GeBiSbS4 [No. 119]; PBE; volume per atom 24.4 A^3/atom
Cd3SSeTe [No. 156]; PET-OMat-S+D3(BJ) (machine-learned potential); volume per atom 29.4 A^3/atom
SnGe5Si10 [No. 1]; PBEsol; volume per atom 21.6 A^3/atom
Ta2O5 [Cm]; r2SCAN; volume per atom 12.9 A^3/atom [measured: Ta2O5 (Pmmm): volume = 12.73 Å³/atom (diffraction)]
Mg3ZnTe4 [No. 215]; TPSS; volume per atom 32.9 A^3/atom
SnPbGe2 [No. 160]; PBEsol; volume per atom 30.1 A^3/atom
BaSe3 [No. 113]; PET-OMAD-S (machine-learned potential); volume per atom 27.1 A^3/atom [measured: volume = 28.15 Å³/atom (diffraction)]
γ-TiCu, uniaxial strain ε = +1.5% along [110]; EAM (force field); volume per atom 14.9 A^3/atom [measured: unstrained TiCu (P4/nmm): volume = 14.22 Å³/atom (diffraction)]
Hf2ZrO6 [I4/mmm], at 4 GPa; CHGNet 0.3.0 (machine-learned potential); volume per atom 10.9 A^3/atom
InSc2BN4 [No. 8], (010)-plane biaxial strain: -1.5%; RPBE (remark: doubtful: it relaxed to a cell whose proportions differ from the given one's by over 8%); volume per atom 14.8 A^3/atom
YCd2Si2 [No. 164]; PET-OMat-S (machine-learned potential); volume per atom 22.5 A^3/atom
La4ZnAs4O [No. 215], (001)-plane biaxial strain: -3%; SevenNet-l3i5+D3(BJ) (machine-learned potential); volume per atom 24.1 A^3/atom
Pb3CGe2 [No. 8]; vdW-DF-cx; volume per atom 28.0 A^3/atom
KBiO2 [No. 166], at 15 GPa; PBE; volume per atom 15.4 A^3/atom [measured: KBiO2 (C2/c) at ambient pressure: volume = 18.92 Å³/atom (diffraction)]
Ge2Sc2Te5 [Cm]; vdW-DF; volume per atom 31.7 A^3/atom
ZrTiSi4 [Amm2]; LDA; volume per atom 14.9 A^3/atom
InGaAlN3 [P3m1]; PBEsol; volume per atom 12.4 A^3/atom
K2TaNbO6 [No. 123], uniaxial strain ε = +2.4% along [001]; PET-OMat-S (machine-learned potential); volume per atom 13.4 A^3/atom
TiTaCo6 [No. 123], uniaxial strain ε = +1% along [100]; PBEsol; volume per atom 11.3 A^3/atom
MnFeNi2 [No. 47]; MEAM (force field); volume per atom 11.6 A^3/atom
La2Ni2I [P-6m2], -2.25% biaxial strain in the (11-20) plane; PBEsol; volume per atom 24.4 A^3/atom
In3GaAs2Sb2 [No. 160], uniaxial strain ε = -1% along [11-20]; PBE; volume per atom 31.3 A^3/atom
Ga2AlN2P [P3m1], -0.75% biaxial strain in the (0001) plane; PBE; volume per atom 13.9 A^3/atom
Ag2Cu2Al [No. 107], (001)-plane biaxial strain: -2.4%; SevenNet-0 (machine-learned potential); volume per atom 14.9 A^3/atom